r²SCAN+rVV10 predicts that Os3Si (Fm-3m) has a cell volume per atom of 13.7 Å3/atom.

WC gives Ga2BaB2O7 (R32) a cell volume per atom of 16.0 Å3/atom. In experiments on Ga2BaB2O7 (Cmcm), the volume is 12.36 Å³/atom (diffraction).